Simulation summary

According to HSE06 hybrid DFT, orthorhombic Al₄GeHfO₁₀ in Amm2 (5 GPa) has an a-axis length of 9.767 Å, a b lattice parameter of 3.567 Å, a cell parameter along the c axis of 9.349 Å, a density ρ of 5.293 g/cm3, a mean nearest-neighbour (NN) spacing of 1.836 Å and a minimum first-shell distance around Al of 1.781 Å.
At the r2SCAN meta-GGA level, hexagonal MoRu₂Ni in P6̄m2 (3 GPa) shows an a-axis length of 2.708 Å, a cell parameter along the c axis of 8.365 Å, a density ρ of 11.15 g/cm3, a mean nearest-neighbour (NN) spacing of 2.579 Å, a minimum first-shell distance around Ru of 2.546 Å and a longest Ru bond length in the first coordination shell of 2.708 Å.
According to r2SCAN meta-GGA, trigonal Ga₄Al₂PSb₅ in P3m1 has an a-axis length of 4.250 Å, a cell parameter along the c axis of 21.06 Å, a density ρ of 4.903 g/cm3 and a mean nearest-neighbour (NN) spacing of 2.580 Å.
According to r2SCAN meta-GGA, chalcopyrite-type CuPN₂ (uniaxial [001] strain of -2.4%) has an a-axis length of 4.503 Å, a cell parameter along the c axis of 7.507 Å, a density ρ of 5.346 g/cm3, a mean nearest-neighbour (NN) spacing of 1.758 Å, a minimum first-shell distance around Cu of 2.103 Å and a longest Cu bond length in the first coordination shell of 2.103 Å. As measured, unstrained CuPN2 (I-42d) has a = 4.503, c = 7.616 Å (powder X-ray diffraction).
At the r2SCAN meta-GGA level, CaAgCuSi2 in F222 (remark: doubtful: the k-mesh, or the interpolation on it, may be too coarse) shows an a-axis length of 5.844 Å and a b lattice parameter of 5.879 Å.
According to r2SCAN meta-GGA, ScPtNiZn in F222 has an a-axis length of 5.677 Å, a b lattice parameter of 5.682 Å, a cell parameter along the c axis of 7.243 Å, a density ρ of 10.35 g/cm3, a mean nearest-neighbour (NN) spacing of 2.704 Å and an avg. distance from Zn to its 12 NNs of 2.749 Å.
At the r2SCAN meta-GGA level, cubic MgSc₃O in Pm3̄m shows an a-axis length of 4.479 Å, a density ρ of 3.237 g/cm3 and a mean nearest-neighbour (NN) spacing of 2.425 Å.
According to r2SCAN meta-GGA, Ag2Cu3Al2 in C2/m (-3% uniaxial strain along [001]) has an a-axis length of 9.320 Å, a b lattice parameter of 3.033 Å, a cell parameter along the c axis of 6.922 Å, a density ρ of 7.843 g/cm3, a mean nearest-neighbour (NN) spacing of 2.547 Å and a minimum first-shell distance around Al of 2.540 Å.
At the r2SCAN meta-GGA level, TiPt5P in P4/mmm shows an a-axis length of 3.933 Å, a cell parameter along the c axis of 6.877 Å, a density ρ of 16.46 g/cm3, a mean nearest-neighbour (NN) spacing of 2.546 Å, a minimum first-shell distance around Pt of 2.452 Å and a longest Pt bond length in the first coordination shell of 2.786 Å.
At the r2SCAN meta-GGA level, tetragonal Pt₅GaP in P4/mmm (uniaxial [110] strain of -4.5%) shows an a-axis length of 3.843 Å, a cell parameter along the c axis of 7.011 Å, a density ρ of 17.28 g/cm3, a mean nearest-neighbour (NN) spacing of 2.480 Å, a minimum first-shell distance around Pt of 2.415 Å and a longest Pt bond length in the first coordination shell of 2.805 Å. When unstrained Pt5GaP (tetragonal 1-5-1 layered structure, P4/mmm) is measured, a = 3.9, c = 6.856 Å (300 K, synchrotron powder XRD).
According to r2SCAN+rVV10, triclinic MoN₂F₄ in P1̄ (uniaxial [100] strain of -1.6%) has an a-axis length of 3.211 Å, a b lattice parameter of 4.517 Å, a cell parameter along the c axis of 7.580 Å, a density ρ of 3.046 g/cm3, a mean nearest-neighbour (NN) spacing of 1.684 Å and a minimum first-shell distance around F of 1.874 Å.
According to r2SCAN meta-GGA, D019 Ti₃Sn in P6₃/mmc has an a-axis length of 5.889 Å, a cell parameter along the c axis of 4.750 Å, a density ρ of 6.108 g/cm3 and a mean nearest-neighbour (NN) spacing of 2.914 Å. Measurements on Ti3Sn (P63/mmc) find a = 5.916, c = 4.764 Å (D0_19, Ni3Sn type) and a density of 6 g/cm³.
According to r2SCAN meta-GGA, tetragonal Nb₅Cu in P4/mmm has an a-axis length of 3.327 Å, a cell parameter along the c axis of 9.190 Å, a density ρ of 8.618 g/cm3 and a mean nearest-neighbour (NN) spacing of 2.788 Å.
According to HSE06+D3, rhombohedral Au₂SnBr₆ in R3̄ (4 GPa) has an a-axis length of 6.660 Å, a density ρ of 7.256 g/cm3, a mean nearest-neighbour (NN) spacing of 2.546 Å and an average Au-site bond length (3 nearest neighbors) of 2.539 Å.
According to r2SCAN meta-GGA, tetragonal Mg₃Pt₂Au in P4/mmm (+0.75% biaxial strain parallel to (110)) has an a-axis length of 3.026 Å, a cell parameter along the c axis of 10.64 Å, a density ρ of 11.25 g/cm3, a mean nearest-neighbour (NN) spacing of 2.739 Å, a minimum first-shell distance around Pt of 2.711 Å and a longest Pt bond length in the first coordination shell of 3.026 Å.
At the r2SCAN+rVV10 level, rhombohedral ScInSb₂S₆ in R3m (+3% biaxial strain parallel to (0001)) shows an a-axis length of 3.934 Å, a cell parameter along the c axis of 53.62 Å, a density ρ of 4.128 g/cm3, a mean nearest-neighbour (NN) spacing of 2.650 Å, a minimum first-shell distance around Sc of 2.519 Å and a longest Sc bond length in the first coordination shell of 2.809 Å.
At the DFT (PBEsol) level, Ba3Ti2S6 in I4/mmm (+1% biaxial strain in the (001) plane) shows an a-axis length of 4.767 Å, a cell parameter along the c axis of 24.11 Å, a density ρ of 4.245 g/cm3, a mean nearest-neighbour (NN) spacing of 2.561 Å, a minimum first-shell distance around Ba of 3.104 Å and a longest Ba bond length in the first coordination shell of 3.812 Å.
At the r2SCAN meta-GGA level, cubic TiCoBi in F4̄3m shows an a-axis length of 5.989 Å, a density ρ of 9.765 g/cm3 and a mean nearest-neighbour (NN) spacing of 2.593 Å.
According to r2SCAN+D3(BJ), 2H-SnS₂ has an a-axis length of 3.659 Å, a cell parameter along the c axis of 5.955 Å, a density ρ of 4.397 g/cm3, a mean nearest-neighbour (NN) spacing of 2.569 Å and a minimum pair distance r_min around Sn sites of 2.569 Å. As measured, it has a = 3.645 Å (CdI2 type (C6)) and a density of 4.5 g/cm³ (berndtite, synthetic).
According to r2SCAN meta-GGA, orthorhombic CdHgSTe in Pmm2 has an a-axis length of 4.436 Å, a b lattice parameter of 4.439 Å, a cell parameter along the c axis of 12.25 Å, a density ρ of 6.506 g/cm3, a mean nearest-neighbour (NN) spacing of 2.670 Å and a minimum first-shell distance around Cd of 2.570 Å.
At the HSE06 hybrid DFT level, rhombohedral ordered Cd₀.₂₅Zn₀.₇₅S in R3m (3 GPa) shows an a-axis length of 3.851 Å, a cell parameter along the c axis of 38.22 Å, a density ρ of 4.432 g/cm3 and a mean nearest-neighbour (NN) spacing of 2.339 Å.
According to r2SCAN meta-GGA, ferroelectric LiNbO₃ in R3c has an a-axis length of 5.137 Å, a cell parameter along the c axis of 13.88 Å, a density ρ of 4.642 g/cm3, a mean nearest-neighbour (NN) spacing of 1.913 Å, a minimum first-shell distance around Nb of 1.879 Å and a longest Nb bond length in the first coordination shell of 2.136 Å. Measurements on it find a = 5.151, c = 13.869 Å (293 K, diffraction) and a density of 4.64 g/cm³ (298 K).
According to r2SCAN meta-GGA, tetragonal Sr₂BiH₂ in I4/mmm has an a-axis length of 4.065 Å, a cell parameter along the c axis of 14.22 Å, a density ρ of 5.459 g/cm3, a mean nearest-neighbour (NN) spacing of 2.690 Å and an avg. distance from Bi to its 20 NNs of 3.890 Å.
At the r2SCAN meta-GGA level, Ag2ZnSnTe4 in I-4 (+0.75% biaxial strain in the (001) plane) shows an a-axis length of 6.477 Å, a cell parameter along the c axis of 12.33 Å, a density ρ of 5.842 g/cm3, a mean nearest-neighbour (NN) spacing of 2.708 Å, a minimum first-shell distance around Te of 2.655 Å and a longest Te bond length in the first coordination shell of 2.806 Å.